NbRe [No. 221], at 4 GPa by GGA-PBE -> electronic DOS in a window of about ±0.2 eV centered on the Fermi energy 0.284 states/eV per atom, Fermi velocity averaged over the Fermi surface 8.038 10⁵ m/s, VRH shear modulus G 135.8 GPa, Young's modulus E in the Hill approximation 351.8 GPa, C11 504.9 GPa, C12 177.2 GPa
ZnAu$_{2}$SiS$_{4}$ [No. 121], at 6 GPa by GGA-PBEsol -> harmonic mean of the directional hole effective masses 0.243 m_e
LuNiAu12 [Fm-3c] by GGA-PBE -> a 12.96 Å
FeAs [P63/mmc] by r²SCAN -> magnetic moment 0.7 μB/atom
Ti$_{2}$SSe$_{3}$ [No. 156] by PBE+D3(BJ) -> formation energy -1.2 eV atom⁻¹
NbRu [R-3m] by GGA-PBEsol -> formation energy 0.1 eV atom⁻¹
SnBaS$_{2}$ [No. 166] by GGA-PBE (remark: without LO-TO splitting) -> top zone-centre optical mode 226 cm^-1
VTiO$_{4}$ [No. 113] by r²SCAN -> electronic DOS in a window of about ±0.4 eV centered on the Fermi energy 0.351 states/eV per atom, spin polarization near the Fermi level 99.74 %, largest local magnetic moment (spin contribution) 1.049 Bohr magnetons
SnAuAg$_{2}$ [No. 25] by MACE-MPA-0 (machine-learned potential) -> bulk modulus B$_{0}$ 71 GPa
Nb$_{3}$Zr$_{2}$N$_{5}$ [No. 166] by r2SCAN+SOC (remark: doubtful) -> electronic DOS in a window of about ±0.2 eV centered on the Fermi energy 0.450 states/eV per atom
TaMnBa$_{4}$O$_{8}$ [No. 65] by PBE+U -> largest local magnetic moment (spin contribution) 3.900 Bohr magnetons
SbBN$_{2}$ [No. 156] by PW91 -> electronic DOS in a window of about ±0.2 eV centered on the Fermi energy 0.232 states/eV per atom, Fermi velocity averaged over the Fermi surface 4.406 10⁵ m/s
Sn$_{3}$GeSSe$_{7}$, two-dimensional (2D) nanosheet, +1% biaxial strain in its plane by GGA-PBE (remark: doubtful) -> electron effective mass 0.36 m_e
Hg$_{3}$MgS$_{4}$ [No. 38] by GGA-PBE -> D$_{calc}$ 6.057 g/cc, mean NN distance 2.535 Å, a 4.197 Å
Ni$_{6}$BSi$_{2}$ [No. 189], +0.5% biaxial strain in the (0001) plane by GGA-PBE -> average volume per atom 10 A^3/atom [lab value: unstrained Ni6BSi2 (P-62m): volume 10.38 Å³/atom (diffraction)]
VS [No. 63] by r²SCAN -> calculated band gap 0.0 eV